Compound	Space group	Case	experimental value	Method	Remark	Result
Ga2SeTe	R3m, No. 160	sheet, 3L	-	LDA	doubtful	ionization energy 4.8 eV
WMoSSe3	P3m1	N substituting for S, 1 in 4	-	PBE+D3(BJ)	-	lattice constant a 3.235 Å; lattice constant c 12.53 Å; mean distance from the doped site to its 3 nearest neighbours 2.004 Å; change in volume per atom -1.206 %
O3S3Sc4	R32, No. 155	point defect V_O^×, calculated in a cell of 30 atoms	-	PBE0	-	calculated gap between filled and empty levels 1.682 eV
CN4Nb3Ta2 (110)	I4/mmm, No. 139	4.4 Å thick film	-	PBE	-	work function 2.9 eV
O8Si3Sn	Immm, No. 71	point defect V_Si^× (site 1 of 2), 48-atom supercell, referenced to the pure elements	-	r2SCAN	-	formation energy 13.8 eV
BInNSb	P3m1, No. 156	-	-	rev-vdW-DF2	-	formation energy 0.1 eV/atom
BaSrNiWO6	F-43m	Rb substituting for Ba, 1 in 4	-	PBEsol	-	net spin moment of the cell 6.997 μB; largest spin moment on one atom 1.397 μB
Gd3Sc4InO12	P3m1	-	-	MACE-MPA-0 (machine-learned potential)	doubtful: the cell and its end members may not have kept one structure	energy of mixing from GdScO3 and ScInO3 in the P-3m1 structure 5.655 meV/atom
HfSTe	-	sheet	-	HSE06	-	ionization energy 4.8 eV
As2BIn (11-20)	R3m, No. 160	5.7 Å thick film	-	LDA	-	electron affinity 3.9 eV
O4SiSn	-	(100) film, with a thickness of about 9 Å, orientation given in the ordered crystal's own axes	-	HSE06@PBE	-	electron affinity 5.2 eV
BaNa2S2	P-3m1	P substituting for S, 1 in 12	-	PBEsol	-	net spin moment of the cell 1 μB; largest spin moment on one atom 0.296 μB
HgSSeZn	P3m1, No. 156	-	-	PBE	-	shear modulus (Hill average) 20.02 GPa; Young's modulus (Hill average) 53.32 GPa; elastic constant C11 78.36 GPa; elastic constant C12 40.94 GPa; elastic constant C13 34.06 GPa; elastic constant C33 101.5 GPa
C49 titanium disilicide	Cmcm, No. 63	-	TiSi2 (Fddd): formation enthalpy = -170.9 kJ/mol (powder, high-temperature calorimetry)	r2SCAN	doubtful: it includes the strain energy of another functional's geometry	formation energy -0.5 eV/atom
In4Al4As3Sb5	Cm	neutral In-on-Sb antisite (site 3 of 5), 48-atom cell	-	PBEsol	-	mean outward shift of the defect site's first shell of neighbours 0.000 Å; largest shift of a host atom 0.057 Å
Heusler TiFe2Sn	Fm-3m	(110) surface, 6.3 Å film	-	r2SCAN	doubtful	density of states within about 0.2 eV of the Fermi level 0.676 states/eV per atom; spin polarisation near the Fermi level -38.37 %; largest spin moment on one atom 2.470 μB